Calculated properties

DFT (r2SCAN) predicts that V2TaC (Cmcm) has a volume per atom of 11.8 Å3/atom.
DFT (r2SCAN) predicts that RbCuIn6 (P4/mmm) has a volume per atom of 27.0 Å3/atom.
DFT (r2SCAN) gives MnCaNa3N3 (C2/m) a bulk modulus of 34 GPa.
r2SCAN+rVV10 gives tetragonal Pb2CsCl5 a volume per atom of 29.6 Å3/atom. In experiments on it, the volume is 30.19 Å³/atom (223 K, diffraction).
r2SCANh gives aluminum antimonide (F-43m) a computed energy band gap of 1.91 eV. As measured, it has a band gap of 1.65 eV (300 K).
r2SCANh predicts that SnAg2Te2Se (Cmc2_1) has a volume per atom of 31.5 Å3/atom.
optB86b-vdW predicts that ZnGaAsS (R3m) has a formation energy of -0.55 eV per atom.
DFT (r2SCAN) predicts that Ga2InIr3 (P-3m1) has a bulk modulus of 208 GPa.
DFT (r2SCAN) predicts that C6Te2F12 (001) (P2_1/c) has a γ_surf of 0.03 J m-2.
hybrid DFT (HSE06) gives La3Bi5O12 (I-43m) a computed smallest direct gap of 4.00 eV, a bandgap calculated with spin–orbit coupling (SOC) of 3.91 eV, a D_calc of 7.49 g/cc and an energy relative to competing phases of -42 meV/atom.
PET-MAD, in a cluster expansion on structures that the potential relaxed and DFT didn't predicts that Al6Cu4La (P-6m2) (pair: Al Cu) (remark: or higher) has a temperature for complete loss of chemical long-range order from an MLIP cluster expansion (CE) of 4000 K.
BEEF-vdW, on RPBE's structures gives CuWTi (001) (P4/nmm) a ΔE_ads of H* (DFT, BEEF-vdW) of -0.66 eV.
r2SCAN, harmonic predicts that AlPt4Ca2Si3 (P-4m2) has a frequency of the lowest-lying optic mode at the Brillouin-zone centre (r²SCAN, imaginary taken as negative) of 60 cm-1, a max. phonon frequency at q = 0 (r2SCAN, without NAC) of 365 cm-1, a DFT (r2SCAN) frequency of the lowest-lying period-doubling lattice mode (imaginary taken as negative) of 37 cm-1, a frequency of the leading phonon instability in r²SCAN (negative, 0 if no mode is unstable) of -27 cm-1 and a phonon cutoff frequency from r2SCAN of 365 cm-1.
DFT (r2SCAN) predicts that Be35TcO36 (Cm) has a volume per atom of 7.0 Å3/atom.
DFT (PBEsol) gives Sc3As2Se (103) (Immm) an electron work function of 3.59 eV.
DFT (r2SCAN) predicts that Au3LaSr2 (Cmmm) has a D_calc of 9.18 g/cc, an energy relative to competing phases of 46 meV/atom, an E_coh of 3.75 eV per atom and an electronic DOS g(E_F) of 0.65 per eV per atom.